Task: estimate the r2SCAN meta-GGA result for Ge1 O8 Zr3 (I4̄2m, tetragonal) (-2% biaxial strain in the (110) plane).
Answer: lattice constant a 5.007 Å, lattice constant c 10.28 Å, density 6.114 g/cm³, mean distance to the nearest neighbour 1.934 Å, shortest distance from Ge to its first shell of neighbours 1.762 Å and longest distance from Ge to its first shell of neighbours 1.779 Å
In the lab, unstrained Ge1 O8 Zr3 (I-42m) shows a = 5.005, c = 10.55 Å (neutron diffraction).

Task: estimate the r2SCAN meta-GGA result for Nb2 Pd1 Si2 (Immm, orthorhombic) (+0.75% uniaxial strain along [100]).
Answer: lattice constant a 3.798 Å, lattice constant b 5.209 Å, lattice constant c 7.709 Å, density 7.587 g/cm³, mean distance to the nearest neighbour 2.492 Å and shortest distance from Nb to its first shell of neighbours 2.702 Å

Task: estimate the HSE06 hybrid DFT result for Ba4 Ge3 O10 (I4/mmm, tetragonal) (-0.75% uniaxial strain along [110]).
Answer: lattice constant a 3.918 Å, lattice constant c 28.80 Å, density 6.968 g/cm³, mean distance to the nearest neighbour 2.117 Å, shortest distance from O to its first shell of neighbours 1.868 Å and longest distance from O to its first shell of neighbours 1.960 Å

Q: What does r2SCAN meta-GGA give for hexagonal La₂O₃ (P3̄m1, trigonal) (-3% uniaxial strain along [11-20])?
A: The lattice constant a is 3.966 Å, the lattice constant c is 6.181 Å, the density is 6.598 g/cm³, the mean distance to the nearest neighbour is 2.419 Å, the shortest distance from La to its first shell of neighbours is 2.358 Å and the longest distance from La to its first shell of neighbours is 2.855 Å.
Experiment gives unstrained La2O3 (hexagonal, P-3m1) a = 3.94, c = 6.13 Å and a density of 6.51 g/cm³ (X-ray).

Task: estimate the GGA-PBEsol result for Bi1 In1 S2 (C2/m, monoclinic).
Answer: lattice constant a 16.92 Å, lattice constant b 3.747 Å, lattice constant c 6.463 Å, density 6.337 g/cm³, mean distance to the nearest neighbour 2.626 Å and β of the conventional cell 97.08 °

Task: estimate the GGA-PBEsol result for Br2 Li5 N1 (Immm, orthorhombic).
Answer: lattice constant a 3.871 Å, lattice constant b 5.978 Å, lattice constant c 11.64 Å, density 2.572 g/cm³ and mean distance to the nearest neighbour 2.096 Å
In experiments on it, a = 6.024, b = 11.796, c = 3.907 Å (powder X-ray diffraction, on the paper's own axes).

Q: What does r2SCAN meta-GGA give for As1 Cu1 O4 (I4̄, tetragonal)?
A: The lattice constant a is 5.635 Å, the lattice constant c is 4.841 Å, the density is 4.373 g/cm³ and the mean distance to the nearest neighbour is 1.730 Å.

Task: estimate the r2SCAN meta-GGA result for Al3 Mn1 Rh2 (P4/mmm, tetragonal).
Answer: lattice constant a 2.924 Å, lattice constant c 9.373 Å, density 7.081 g/cm³, mean distance to the nearest neighbour 2.581 Å, shortest distance from Mn to its first shell of neighbours 2.631 Å and longest distance from Mn to its first shell of neighbours 2.631 Å

Q: What does r2SCAN meta-GGA give for C1 Hf2 N3 Zr2 (P4mm, tetragonal)?
A: The lattice constant a is 3.245 Å, the lattice constant c is 9.181 Å, the density is 10.20 g/cm³ and the mean distance to the nearest neighbour is 2.253 Å.

Task: estimate the r2SCAN meta-GGA result for Pb3Se2Te (C2/c).
Answer: lattice constant a 7.702 Å, lattice constant b 13.40 Å, lattice constant c 7.714 Å, density 8.032 g/cm³, mean distance to the nearest neighbour 3.094 Å and β of the conventional cell 109.5 °

Q: What does HSE06 hybrid DFT give for Cu2 Mn1 Se4 Si1 (I4̄2m, tetragonal) (+0.8% biaxial strain in the (001) plane)?
A: The lattice constant a is 5.725 Å, the lattice constant c is 10.86 Å, the density is 4.907 g/cm³, the mean distance to the nearest neighbour is 2.369 Å, the shortest distance from Se to its first shell of neighbours is 2.296 Å and the longest distance from Se to its first shell of neighbours is 2.593 Å.

Task: estimate the r2SCAN meta-GGA result for Ir1 Li1 S2 (P3̄m1, trigonal).
Answer: lattice constant a 3.613 Å, lattice constant c 5.618 Å, density 6.882 g/cm³ and mean distance to the nearest neighbour 2.459 Å

Q: What does GGA-PBEsol give for Al1 B4 Mo1 (P6/mmm, hexagonal) (-1.6% uniaxial strain along [1-100])?
A: The lattice constant a is 2.937 Å, the lattice constant c is 6.719 Å, the density is 5.444 g/cm³, the mean distance to the nearest neighbour is 1.924 Å, the shortest distance from B to its first shell of neighbours is 1.697 Å and the longest distance from B to its first shell of neighbours is 1.708 Å.

Task: estimate the r2SCAN meta-GGA result for O2 Sc2 Se1 (P3̄m1, trigonal).
Answer: lattice constant a 3.589 Å, lattice constant c 6.463 Å, density 4.627 g/cm³, mean distance to the nearest neighbour 2.270 Å, shortest distance from O to its first shell of neighbours 2.134 Å and longest distance from O to its first shell of neighbours 2.136 Å

Q: What does r2SCAN meta-GGA give for Au1 Ni4 (R3̄m, rhombohedral) (at 6 GPa)?
A: The lattice constant a is 2.597 Å, the lattice constant c is 30.60 Å, the density is 12.04 g/cm³, the mean distance to the nearest neighbour is 2.449 Å, the shortest distance from Ni to its first shell of neighbours is 2.412 Å and the longest distance from Ni to its first shell of neighbours is 2.708 Å.

Q: What does HSE06 hybrid DFT give for Sr3VPO8 (R3m) (at 5 GPa)?
A: The lattice constant a is 5.413 Å, the lattice constant c is 19.74 Å, the density is 4.702 g/cm³, the mean distance to the nearest neighbour is 1.802 Å, the shortest distance from V to its first shell of neighbours is 1.664 Å and the longest distance from V to its first shell of neighbours is 1.685 Å.

Task: estimate the r2SCAN meta-GGA result for ordered GaP₀.₅Sb₀.₅ (R3m, rhombohedral) (+1.2% biaxial strain in the (0001) plane).
Answer: lattice constant a 4.151 Å, lattice constant c 40.01 Å, density 4.877 g/cm³, mean distance to the nearest neighbour 2.463 Å, shortest distance from Sb to its first shell of neighbours 2.587 Å and longest distance from Sb to its first shell of neighbours 2.657 Å

Q: What does r2SCAN meta-GGA give for Al1 Bi1 In1 O6 Sb1 (R3, rhombohedral) (at 2 GPa)?
A: The lattice constant a is 5.640 Å, the lattice constant c is 13.97 Å, the density is 7.359 g/cm³, the mean distance to the nearest neighbour is 1.990 Å and the mean distance from the Al site to its 6 nearest neighbours is 1.944 Å.

Task: estimate the r2SCAN+D3(BJ) result for 1T-ZrTe2 (P-3m1).
Answer: lattice constant a 3.986 Å, lattice constant c 6.708 Å, density 6.233 g/cm³, mean distance to the nearest neighbour 2.902 Å, shortest distance from Te to its first shell of neighbours 2.902 Å and longest distance from Te to its first shell of neighbours 2.902 Å
When ZrTe2 (P-3m1) is measured, a = 3.94 Å (CdI2 type) and the density is 6.38 g/cm³.

Q: What does HSE06 hybrid DFT give for c-Na₃PSe₄?
A: The lattice constant a is 7.325 Å, the density is 3.513 g/cm³ and the mean distance to the nearest neighbour is 2.505 Å.
As measured, Na3PSe4 (I-43m) has a = 7.309 Å (powder).

Task: estimate the r2SCAN meta-GGA result for Al2In2N2PAs (Pmm2) (-1% biaxial strain in the (100) plane).
Answer: lattice constant a 3.860 Å, lattice constant b 7.026 Å, lattice constant c 5.181 Å, density 4.935 g/cm³, mean distance to the nearest neighbour 2.133 Å and shortest distance from Al to its first shell of neighbours 1.961 Å

Task: estimate the r2SCAN meta-GGA result for Co9 Ta2 Ti1 (P3̄m1, trigonal) (+1.5% biaxial strain in the (0001) plane).
Answer: lattice constant a 5.141 Å, lattice constant c 6.154 Å, density 11.08 g/cm³, mean distance to the nearest neighbour 2.520 Å, shortest distance from Co to its first shell of neighbours 2.513 Å and longest distance from Co to its first shell of neighbours 2.589 Å

Task: estimate the r2SCAN meta-GGA result for ScIn2AlN4 (R-3m) (at 8 GPa).
Answer: lattice constant a 3.137 Å, lattice constant c 30.68 Å, density 6.816 g/cm³, mean distance to the nearest neighbour 2.185 Å, shortest distance from In to its first shell of neighbours 2.269 Å and longest distance from In to its first shell of neighbours 2.293 Å

Q: What does r2SCAN+rVV10 give for Hf1 O6 Si1 Sn2 (R3, rhombohedral)?
A: The lattice constant a is 5.065 Å, the lattice constant c is 20.44 Å, the density is 5.925 g/cm³ and the mean distance to the nearest neighbour is 1.896 Å.

Q: What does HSE06 hybrid DFT give for Cd2 Mg3 S2 Te3 (R3m, rhombohedral) (+2% biaxial strain in the (0001) plane)?
A: The lattice constant a is 4.468 Å, the lattice constant c is 53.37 Å, the density is 4.020 g/cm³, the mean distance to the nearest neighbour is 2.670 Å, the shortest distance from Te to its first shell of neighbours is 2.765 Å and the longest distance from Te to its first shell of neighbours is 2.800 Å.

Q: What does HSE06 hybrid DFT give for Ba3 S4 Sn1 (Pmm2, orthorhombic) (at 6 GPa)?
A: The lattice constant a is 4.632 Å, the lattice constant b is 11.10 Å, the lattice constant c is 4.165 Å, the density is 5.109 g/cm³ and the mean distance to the nearest neighbour is 2.841 Å.

Task: estimate the r2SCAN meta-GGA result for marcasite FeS₂ (at 8 GPa).
Answer: lattice constant a 4.359 Å, lattice constant b 5.324 Å, lattice constant c 3.327 Å, density 5.160 g/cm³, mean distance to the nearest neighbour 2.180 Å and shortest distance from S to its first shell of neighbours 2.174 Å
Measurements on FeS2 (Pnnm) find a = 4.445, b = 5.425, c = 3.386 Å (diffraction, on the paper's own axes). Measurements on FeS2 (marcasite, Pnnm) at ambient pressure find a density of 4.9 g/cm³ (specific gravity).

Task: estimate the r2SCAN meta-GGA result for Fe4Al3 (I4/mmm) (+3% uniaxial strain along [001]).
Answer: lattice constant a 2.998 Å, lattice constant c 20.00 Å, density 5.621 g/cm³, mean distance to the nearest neighbour 2.499 Å, shortest distance from Fe to its first shell of neighbours 2.461 Å and longest distance from Fe to its first shell of neighbours 3.192 Å

Q: What does r2SCAN meta-GGA give for Cd1 Hg5 Te6 (P3m1, trigonal) (+1.6% uniaxial strain along [0001])?
A: The lattice constant a is 4.627 Å, the lattice constant c is 23.12 Å, the density is 7.286 g/cm³, the mean distance to the nearest neighbour is 2.851 Å, the shortest distance from Te to its first shell of neighbours is 2.845 Å and the longest distance from Te to its first shell of neighbours is 2.865 Å.

Task: estimate the r2SCAN meta-GGA result for 4H-ZnS (P6₃mc, hexagonal) (+1% uniaxial strain along [11-20]).
Answer: lattice constant a 3.806 Å, lattice constant c 12.45 Å, density 4.116 g/cm³, mean distance to the nearest neighbour 2.334 Å, shortest distance from Zn to its first shell of neighbours 2.334 Å and longest distance from Zn to its first shell of neighbours 2.340 Å
When unstrained ZnS (4H, P63mc) is measured, a = 3.82, c = 12.48 Å. When unstrained ZnS (phase not stated) is measured, the density is 4.09 g/cm³ (Irtran 2).

Task: estimate the r2SCAN meta-GGA result for Ga3 P1 Sb2 (P3m1, trigonal) (at 2 GPa).
Answer: lattice constant a 4.139 Å, lattice constant c 10.16 Å, density 5.330 g/cm³, mean distance to the nearest neighbour 2.481 Å, shortest distance from Ga to its first shell of neighbours 2.342 Å and longest distance from Ga to its first shell of neighbours 2.629 Å

Task: estimate the HSE06 hybrid DFT result for Ba4 O3 (P4̄3m, cubic) (+2.4% biaxial strain in the (111) plane).
Answer: lattice constant a 6.102 Å, density 4.372 g/cm³, mean distance to the nearest neighbour 2.548 Å, shortest distance from Ba to its first shell of neighbours 2.540 Å, longest distance from Ba to its first shell of neighbours 2.600 Å and strain normal to the (111) plane -2.300 %